DFT results

With r2SCAN+rVV10, we obtain for La3YSb4Te4 (space group Cm, #8) a volume per atom of 30.4 Å³/atom.

With r2SCAN+rVV10, we obtain for ZnInNS (space group P3m1, #156) a shear modulus of elasticity of 40 GPa and a Young's modulus E of 107 GPa.

Calculations on Al3B (aluminum boride) (space group R-3m, #166) with DFT-r2SCAN yield a ΔEf of 0.02 eV atom⁻¹.

In experiments on Cs2SnCl6 (Fm-3m), the optical gap is 4.53 eV (powder, diffuse reflectance) and the band gap is 3.9 eV (vacancy-ordered double perovskite). With DFT-HSE06, we obtain for vacancy-ordered double perovskite cesium hexachlorostannate (space group Fm-3m, #225) a computed minimum vertical gap between the valence and conduction bands of 4.04 eV and a computed Eg (with SOC) of 4.02 eV.

With DFT-r2SCAN, we obtain for Eu2Cu9In8 (space group R-3m) a volume per atom of 18.1 Å³/atom.

Calculations on TiPdPb (space group F-43m) (temperature: 600, bands: hse06, carriers: electrons, doping: 19) with AMSET without the carriers' screening of phonons (r2SCAN's bands fitted to HSE06's, with spin-orbit coupling) yield a μe (AMSET, 600 K) of 57 cm²/(V s), an AMSET electron mobility along the second-best axis at 600 K of 57 cm²/(V s), a POP share of the total electron scattering rate at 600 K (pure crystal) of 92 %, an inverse electron lifetime due to polar phonons in the impurity-free crystal at 600 K of 30.1 per ps, a μe (n = 10¹⁹ cm⁻³, 600 K, AMSET) of 48 cm²/(V s) and an electrical conductivity at an electron concentration of 10¹⁹ cm⁻³ and 600 K (AMSET) of 78 S/cm.

Measurements on PtS (P42/mmc) find a cohesive energy of 921 kJ/mol, or 4.77 eV per atom (heats of formation). Measurements on PtS (tetragonal, P42/mmc) find a density of 10.25 g/cm³ (298 K). With DFT-r2SCAN, we obtain for platinum(II) sulfide (space group P6222, #180) a D_calc of 11.04 g/cm³, a formation energy with respect to competing phases of 309 meV atom⁻¹ and a cohesion energy of 4.55 eV atom⁻¹.

Calculations on CaCo4Sn2Sb10 (space group P1) (temperature: 300) with derived from AMSET without the carriers' screening of phonons (r2SCAN's bands fitted to HSE06's, with spin-orbit coupling), and from the phonons' Boltzmann equation (r2SCAN+rVV10) yield a peak n-type ZT at room temperature with the calculated lattice thermal conductivity of 0.34.

With DFT-r2SCAN, we obtain for Pt2Au4Ge (platinum gold germanide) (space group I4/mmm, #139) a vF (rms) of 7.77 10⁵ m/s, a plasma frequency along the a axis of 5.86 eV, a plasma frequency ωp along b of 5.86 eV and a plasma frequency along the c axis of 7.12 eV.

Calculations on Hf4Al4C5 (hafnium aluminum carbide) (space group P-6m2, #187) with DFT-r2SCAN yield a ΔEf of -0.67 eV atom⁻¹.

Calculations on ZrNbCN (space group P4/mmm) (spin-orbit: if heavy) with r2SCAN with the coupling to phonons yield a r2SCAN electronic specific heat coefficient γ, including any spin-orbit correction of 6.81 mJ/(mol K²).

With DFT-r2SCAN, we obtain for NaBi3 intermetallic (space group Pmmm, #47) a variation of reflectance R with polarisation at 633 nm of 51 points.

Calculations on CaMgNi2H6 (calcium magnesium nickel hydride) (space group Fm-3m, #225) with DFT-PBEsol yield a volume per atom of 7.8 Å³/atom.

With DFT-r2SCAN, we obtain for cerium oxytelluride (space group I4/mmm, #139) a D_calc of 6.77 g/cm³, a formation energy with respect to competing phases of -124 meV atom⁻¹ and a cohesion energy of 6.39 eV atom⁻¹.

Calculations on zinc blende cobalt mononitride with DFT-r2SCAN yield a ΔEf of 0.11 eV atom⁻¹.

With r2SCAN+rVV10, we obtain for RaHfSe3 (space group Pnma) a shear modulus of elasticity of 15 GPa and a Young's modulus E of 40 GPa.

In the lab, CaAl2O4 (P21/c) shows a size of the birefringence of 0.02 (single crystal, at 589 nm) and a refractive index of 1.643 (at 589 nm). With r2SCAN, of the electrons alone, at long wavelengths, we obtain for monocalcium aluminate (space group P21/m, #11) an optical birefringence of 0.052 and a refr. index of 1.732.

With r2SCAN+rVV10, we obtain for a (331) slab of gamma-copper(I) iodide a specific surface energy of 0.30 J/m2.

Calculations on Hf3CuBe2Ge3 (hafnium copper beryllium germanide) (space group P-62m, #189) with phonons alone in r2SCAN, at 300 K yield a r2SCAN electron mean free path at room temperature of 10.6 nm.

With r2SCAN+rVV10, we obtain for Hg2W3MoSe8 (mercury tungsten molybdenum selenide) (space group P-3m1, #164) a magnetic moment per atom of 0.00 Bohr magnetons per atom.

With DFT-HSE06, we obtain for Ge7Se (space group C2/m) a volume per atom of 23.6 Å³/atom.

With r2SCAN+rVV10, we obtain for SrCN2 (space group Pnnm) a total (electronic + ionic) dielectric constant of 7.2.

Calculations on ordered Sn0.5Ge0.5O2 (space group Cmmm, #65) with DFT-r2SCAN yield an electronic contribution to the dielectric constant from r2SCAN of 4.14.

Calculations on a (102) slab of Pb2LaCu3O7 (lead lanthanum copper oxide) (space group Pmmm, #47) with DFT-r2SCAN (remark: perhaps lowered by a distortion) yield a specific surface energy of 0.54 J/m2.